DFT results

[DFT-r2SCAN] V4GaC3 (space group P63/mmc), isolated O solute atom: heat of solution of O on C's site = -2.97 eV, heat of solution of O on C's site at saturation = 0.69 eV, change of volume by one atom of O on C's site = 1.7 Å³
[DFT-HSE06] Mg6TiO8 (space group Fm-3m): calculated least direct gap = 5.59 eV, density = 3.57 g/cm³, energy above competing phases = 29 meV/atom
[DD-r2SCANH with spin-orbit coupling] Mg3In2Se6 (space group R3): calculated band gap = 2.5 eV
[DFT-r2SCAN] monoclinic LiMnO2 (space group C2/m): formation energy = -2.2 eV per atom [measured: LiMnO2 (Pmmn): formation enthalpy -839.4 kJ/mol (powder, 300 K)]
[DFT-r2SCAN] Pr4ZnSi3 (space group Pmm2) (remark: 4f moments left out; the magnetic order is undecided): largest atomic moment = 0.23 μB, magnetisation = 0.09 T, size of the spin polarisation at Fermi level = 5 %, lead of parallel spins over the best other order = 3 meV per magnetic atom
[the study of adsorption in the RPA (on RPBE's orbitals and structures)] SrPd6Cu6(011) surface (space group Immm): energy of CO on one atom less that at its best other site, in the RPA = 0.30 eV
[DFT-r2SCAN] SrCuSn3(131) surface (space group Cmmm) (remark: on (131), N next to Sr, H to Sn): energy of NH3's fragments side by side in r2SCAN = 0.24 eV
[DFT-r2SCAN] UMg2Rh5 (space group I4/mmm): volume = 15 Å³ per atom
[r2SCAN, against HSE06's band edges] B-Nb2O5 (space group C2/c), interstitial S: defect's donor level, below the conduction-band bottom = 1.23 eV
[HSEsol] CaMg8Hg8Zn15Se32 (space group P-4): calculated band gap with spin-orbit coupling = 1.80 eV, density = 5.55 g/cm³, energy above competing phases = 36 meV/atom
[DFT-r2SCAN] SrGe3 (space group P63/mmc): bulk modulus = 36 GPa
[DFT-r2SCAN] NbRuB (space group Pmma), (001) surface: work function = 4.8 eV
[r2SCAN+U+rVV10] Li3CuF6(01-12) surface (space group R-3): surface energy = 0.6 J/m²
[DFT-r2SCAN] In4AsTe3 (space group I4/mmm): bulk modulus = 51 GPa
[r2SCAN+rVV10] LiYGe (space group P-62m): elongation of the equilibrium shape = 1, flatness of the equilibrium shape = 1.03, share of the equilibrium shape on its main form of face = 40 %, mean surface energy of the equilibrium shape = 1.358 J/m², formation energy of a 5 nm particle = -0.613 eV per atom, sphericity of the equilibrium shape = 0.97
[DFT-r2SCAN] Sr3AgSn12O16 (space group P1): bulk modulus = 28 GPa
[DFT-r2SCAN] TaCo (space group R-3m): density = 14.25 g/cm³, energy above competing phases = 67 meV/atom, cohesive energy = 6.48 eV/atom, states at Fermi level = 0.81 per eV per atom
[DFT-r2SCAN] BaSrAuGe3 (space group Fmmm), neutral vacancy on the Au sublattice (VAu): change of the net moment by a vacancy = 0.00 μB
[DFT-r2SCAN] ZrTiSb (space group I4/mmm): density = 6.97 g/cm³, energy above competing phases = -48 meV/atom, cohesive energy = 5.02 eV/atom, states at Fermi level = 0.42 per eV per atom
[r2SCAN+rVV10] La3Zn4Si4 (space group Immm): bulk modulus = 89 GPa
[DFT-r2SCAN] ZrGaGe (space group Cmcm): density = 7.11 g/cm³, energy above competing phases = 35 meV/atom, cohesive energy = 4.74 eV/atom, states at Fermi level = 0.40 per eV per atom
[DFT-r2SCAN] RbMn4Se8 (space group R-3m): calculated band gap = 0.0 eV
[DFT-HSE06] alpha-Ga2O3 (space group R-3c): calculated least direct gap = 4.89 eV, density = 6.47 g/cm³ [measured: smallest direct gap 5.3 eV (α (corundum)), density 6.44 g/cm³ (corundum, calculated from unit cell)]
[r2SCAN+rVV10] Pb5Bi4 (space group C2/m): formation energy = 0.0 eV per atom
[DFT-r2SCAN] Bi25VO40 (space group C2): depth of the self-trapped electron's level = 1.16 eV, electron self-trapping energy = 0.35 eV, depth of the level of an electron self-trapped on V = 1.16 eV
[DFT-r2SCAN] LaMg4In2 (space group Pnnm), interstitial H: binding energy of one added H atom = -0.03 eV, volume that one added H atom takes up = 4.7 Å³, change of the cell's net moment with one H atom added = 0.00 μB
[DFT-HSE06] sillenite-type Bi12GeO20: least vertical distance from the electrons' band to the next, near its edge, in HSE06, up to 5 eV = 0.00 eV
[DFT-r2SCAN] Pd6P (space group P21/c): net magnetic moment = 0.0 μB per atom
[DFT-r2SCAN] Al2Se3 (space group Cc): calculated band gap = 2.6 eV [measured: band gap 3.1 eV (α, monoclinic)]
[RPBE] B2 RuGa (space group Pm-3m), (110) surface (remark: on (110), next to Ru): barrier to splitting gaseous N2 in RPBE = 2.64 eV, barrier to splitting adsorbed N2 in RPBE = 3.19 eV, transition-state energy for splitting N2 in RPBE = 2.638 eV, energy of N2's fragments side by side in RPBE = 1.92 eV
[DFT-HSE06] MoTeSe (space group Pnma): calculated band gap = 1.4 eV
[DFT-r2SCAN] BaSiN2 (space group Cmce): density-of-states mass of the electrons = 2.48 mₑ, density-of-states mass of the holes = 1.27 mₑ, electrons' least distance to the next band, among the states near their edge = 0.00 eV, electron mass in the lightest direction = 0.80 mₑ, electron mass in the heaviest direction = 1.15 mₑ, distance from the electrons' edge to the other spin's = 0.00 eV